DFT results

1. Tl3GdI6 (C2): an estimate of Ce³⁺'s light (PBEsol ΔSCF and a learned potential's force constants, scaled to measurement) estimated energy of Ce³⁺'s 5d-4f emission 3.26 eV
2. AcLa3O4Cl4 (Pmm2): an estimate of Ce³⁺'s light (r2SCAN+U ΔSCF and a learned potential's force constants, scaled to measurement) estimated energy of Ce³⁺'s 5d-4f emission 3.19 eV
3. Ca6SnO8 (Fm-3m): an estimate of Ce³⁺'s light (r2SCAN+U ΔSCF and a learned potential's force constants, scaled to measurement) estimated energy of Ce³⁺'s 5d-4f emission 2.42 eV
4. BaSiF6 (R-3m): an estimate of Ce³⁺'s light (r2SCAN+U ΔSCF and a learned potential's force constants, scaled to measurement) estimated energy of Ce³⁺'s 5d-4f emission 5.22 eV
5. Al6La4O15 (C2/c): an estimate of Ce³⁺'s light (PBEsol ΔSCF and a learned potential's force constants, scaled to measurement) estimated energy of Ce³⁺'s 5d-4f emission 3.51 eV
6. cubic SrF2: an estimate of Ce³⁺'s light (PBEsol ΔSCF and a learned potential's force constants, scaled to measurement) estimated energy of Ce³⁺'s 5d-4f emission 4.03 eV
7. CaHf7O15 (P1): an estimate of Ce³⁺'s light (r2SCAN+U ΔSCF and a learned potential's force constants, scaled to measurement) estimated energy of Ce³⁺'s 5d-4f emission 2.22 eV
8. SrAl2O4 (R-3m): an estimate of Ce³⁺'s light (r2SCAN+U ΔSCF and a learned potential's force constants, scaled to measurement) estimated energy of Ce³⁺'s 5d-4f emission 1.88 eV
9. Gd2B4O9 (P-1): an estimate of Ce³⁺'s light (r2SCAN+U ΔSCF and a learned potential's force constants, scaled to measurement) estimated energy of Ce³⁺'s 5d-4f emission 3.67 eV
10. Cs4SrH6 (R-3c): an estimate of Ce³⁺'s light (PBEsol ΔSCF and a learned potential's force constants, scaled to measurement) estimated energy of Ce³⁺'s 5d-4f emission 1.93 eV
11. SrH2O (P2_1/m): an estimate of Ce³⁺'s light (r2SCAN+U ΔSCF and a learned potential's force constants, scaled to measurement) estimated energy of Ce³⁺'s 5d-4f emission 2.28 eV
12. CaGdThP3O12 (P1): an estimate of Ce³⁺'s light (r2SCAN+U ΔSCF and a learned potential's force constants, scaled to measurement) estimated energy of Ce³⁺'s 5d-4f emission 3.69 eV
13. GdNa3I2Br4 (C2): an estimate of Ce³⁺'s light (r2SCAN+U ΔSCF and a learned potential's force constants, scaled to measurement) estimated energy of Ce³⁺'s 5d-4f emission 3.31 eV
14. Al2Ca3O6 (I4/mmm): an estimate of Ce³⁺'s light (r2SCAN+U ΔSCF and a learned potential's force constants, scaled to measurement) estimated energy of Ce³⁺'s 5d-4f emission 1.51 eV
15. La2Si3O9 (P6_3/m): an estimate of Ce³⁺'s light (r2SCAN+U ΔSCF and a learned potential's force constants, scaled to measurement) estimated energy of Ce³⁺'s 5d-4f emission 2.68 eV